| crystal | space group | system | measured | theory | remark | result |
|---|---|---|---|---|---|---|
| wurtzite gallium phosphide | P63mc, no. 186 | +1.5% biaxial strain in the (11-20) plane | GaP (P63mc): band gap 2.19 eV (nanostructure, film, 10 K, photoluminescence excitation) | DFT-HSE06 | - | calculated direct gap Eg,dir 2.151 eV |
| Pb2Se2SnTe | P-3m1, no. 164 | +1.5% biaxial strain in the (10-10) plane | - | DFT-PBEsol | doubtful: the gap is so narrow that the bands may be crossed or inverted | calculated direct gap Eg,dir 0.172 eV |
| zinc-blende cadmium selenide | F-43m, no. 216 | +3% uniaxial strain along [111] | unstrained CdSe (sphalerite, F-43m): band gap 1.7 eV (300 K, direct) | MN15 | - | calculated direct gap Eg,dir 2.363 eV |
| BaHN | I4mm, no. 107 | - | - | DFT (LDA) | - | calculated direct gap Eg,dir 1.578 eV |
| TiSn2S3Se3 | P3m1 | - | - | vdW-DF-cx | - | calculated direct gap Eg,dir 0.298 eV |
| SSeSi | C2/m, no. 12 | -3% biaxial strain in the (001) plane | - | HSE06+D3 | - | calculated direct gap Eg,dir 3.691 eV; strain energy per atom 10.65 meV atom⁻¹; direction-averaged in-plane stress σip (positive for tension) -2.055 GPa |
| Ge4HfNi4Ti2Zr | Pm, no. 6 | - | - | vdW-DF-cx | - | calculated direct gap Eg,dir 0.622 eV |
| BeCdSeTe3Zn2 | Pm, no. 6 | at 4 GPa | - | HSE12 | - | calculated direct gap Eg,dir 2.222 eV |